First-principles data

PdAgO2 in Pmmm, biaxially strained by +1% in the (001) plane by LAK -> electronic density of states near the Fermi level (within about 0.2 eV) 0.404 states/eV per atom, average electron speed at the Fermi level 3.303 10⁵ m/s, ΔE vs. the undeformed cell 1.124 meV/atom, average of the two in-plane principal stresses (tension taken as positive) 1.538 GPa
MgPb4S5 in Immm by r2SCAN -> K0 59 GPa
Ag2CuSnS4 in Fmm2 by r2SCAN -> calculated band gap 0.0 eV
Sr2Zn in I4/mcm by PET-MAD-S 1.6 (machine-learned potential) -> minimum optical phonon frequency ω_min at the Γ point (imaginary modes negative) 51.98 cm^-1
In3Al2P4As in R3m by AM05 (remark: doubtful: it includes the strain energy of another functional's geometry) -> heat of formation -0.3 eV per atom
YNi4Al in Cmmm by r2SCAN -> unit-cell edge length a 4.975 Å, cell parameter along the b axis 8.381 Å, unit-cell edge length c 3.978 Å, density 7.022 g cm⁻³, mean nearest-neighbor separation 2.494 Å
YTaSb in P4/nmm by HSE06 -> minimum optical phonon frequency ω_min at the Γ point (imaginary modes negative) 94.35 cm^-1
HgMg3Se3Te in P3m1, biaxially strained by -2.4% in the (11-20) plane by HSE06 -> unit-cell edge length a 4.300 Å, unit-cell edge length c 13.65 Å, density 4.731 g cm⁻³, mean nearest-neighbor separation 2.605 Å, smallest first-neighbour distance of mercury 2.658 Å, longest center-to-vertex distance in the Hg coordination polyhedron 2.758 Å
CsLiZnS2 in C2/c by mBEEF -> average volume per atom 24 Å^3/atom
Sr3OSe2 in P-3m1 by MS2 (remark: doubtful: it includes the strain energy of another functional's geometry) -> heat of formation -2.3 eV per atom
Sr5Ca3N4Se in Cm by PET-OMat-S (machine-learned potential) (remark: doubtful: the cell and its end members may not have kept one structure) -> ΔE_mix vs. F-43m Ca8N4Se and F-43m Sr8N4Se -19.90 meV/atom
PdCd2 in P-3m1 by vdW-DF3-opt2 -> average volume per atom 19 Å^3/atom
MgS in P3m1 by r2SCAN -> average volume per atom 23 Å^3/atom; vs measured: MgS (Fm-3m): volume = 17.61 Å³/atom (diffraction)
NaFeO6Cl in P312 by PBE0 -> average volume per atom 11 Å^3/atom
HfZrO4 in P21/c by PET-MAD-S 1.6 (machine-learned potential) -> Tr(κL)/3 at 300 K 14.13 W m⁻¹ K⁻¹, mean phonon thermal conductivity κph at 300 K, excluding phonon-isotope scattering 14.24 W m⁻¹ K⁻¹
1T-PdSe2, under an applied pressure of 15 GPa by PET-MAD-S 1.6 (machine-learned potential) (remark: without LO-TO splitting) -> top zone-centre optical mode 261 cm^-1; vs measured: PdSe2 (orthorhombic puckered pentagonal layered, Pbca) at ambient pressure: highest zone-centre phonon = 271.5 cm⁻¹ (300 K, Raman)